r²SCAN+U gives O6SrTa2 [P4/mmm, tetragonal] a volume of 13.7 Å³/atom. As measured, O6SrTa2 (Pnma) has a volume of 13.12 Å³/atom (diffraction). r2SCAN meta-GGA gives LuO6Sr2V [Cmc21, orthorhombic] a volume of 15.3 Å³/atom. r2SCAN meta-GGA gives CuF3Fr [C2/c, monoclinic] a volume of 19.0 Å³/atom. r²SCAN+rVV10 gives NaWOF2 [Pna21] a volume of 12.2 Å³/atom. r2SCAN meta-GGA gives BaF4Pd [I4/mcm, tetragonal] a volume of 17.3 Å³/atom. r²SCAN+U predicts that CrNiO6Pr2 [P21/c, monoclinic] has a volume of 11.7 Å³/atom. r²SCAN+U predicts that CoF4Li [P21/c, monoclinic] has a volume of 10.7 Å³/atom. Measurements on CoF4Li (P21/c) find a volume of 10.65 Å³/atom (diffraction). r2SCAN meta-GGA predicts that FeIK2O6 [R3, rhombohedral] has a volume of 14.8 Å³/atom. HSEsol gives RbPb2ClF4 [Amm2] a volume of 21.4 Å³/atom. GGA-PBE gives vacancy-ordered double perovskite Cs2PdCl6 [Fm-3m] a volume of 32.8 Å³/atom. r2SCAN meta-GGA gives GaSiY3 [Pmc21, orthorhombic] a volume of 24.6 Å³/atom. r2SCAN meta-GGA gives Ba3CoFeO7 [I4mm, tetragonal] a volume of 13.8 Å³/atom. GGA-PBE predicts that Sc3Si3Ti2 [P63/mcm, hexagonal] has a volume of 17.7 Å³/atom. r²SCAN+rVV10 gives KN4O2Re3 [Cm, monoclinic] a volume of 14.1 Å³/atom. GGA-PBE gives CsBa2Cr2F11 [I4/mmm] a volume of 17.9 Å³/atom. Experimentally, CsBa2Cr2F11 (I4/mmm) has a volume of 17.24 Å³/atom (293 K, diffraction). r²SCAN+rVV10 gives BiNpTe [I4/mmm] a volume of 30.7 Å³/atom. r2SCAN meta-GGA predicts that HgLi3 [Fm-3m, cubic] has a volume of 17.2 Å³/atom. Experiment gives HgLi3 (Fm-3m) a volume of 17.65 Å³/atom (diffraction). r²SCAN+U gives Suzuki-phase Cl8FeNa6 a volume of 23.1 Å³/atom. r2SCAN meta-GGA predicts that Br4LaTl [R-3m, rhombohedral] has a volume of 35.7 Å³/atom. r2SCAN meta-GGA gives B4Rh5Th2 [Fmmm, orthorhombic] a volume of 14.1 Å³/atom. r²SCAN+U predicts that Fe7K2O11 [P1, triclinic] has a volume of 14.5 Å³/atom. r2SCAN meta-GGA predicts that O6RuSbSr [P-31m, trigonal] has a volume of 14.1 Å³/atom. r²SCAN+U predicts that Fe3O6Ti [Cm, monoclinic] has a volume of 10.6 Å³/atom. GGA-PBE predicts that Gd6S11 [P2, monoclinic] has a volume of 21.8 Å³/atom. r2SCAN meta-GGA predicts that cubic SrZrO3 [Pm-3m] has a volume of 14.2 Å³/atom. Experiment gives SrZrO3 (Pnma) a volume of 13.79 Å³/atom (diffraction). r2SCAN meta-GGA predicts that Bi2O5Si [P-1, triclinic] has a volume of 14.5 Å³/atom. r²SCAN0 predicts that cubic perovskite Br3CaCs [Pm-3m, cubic] has a volume of 37.1 Å³/atom. r²SCANh predicts that Br6Cs2Po [Fm-3m, cubic] has a volume of 38.5 Å³/atom. As measured, it has a volume of 36.87 Å³/atom (diffraction). r²SCAN+rVV10 gives Br6Cs2LiRu [P-3m1, trigonal] a volume of 30.2 Å³/atom. r2SCAN meta-GGA gives BeBr3Na [C2, monoclinic] a volume of 29.8 Å³/atom. r2SCAN meta-GGA gives Cs4MnS4 [P-1, triclinic] a volume of 36.0 Å³/atom. r²SCAN+rVV10 gives RbIrCl6 [R-3] a volume of 24.9 Å³/atom.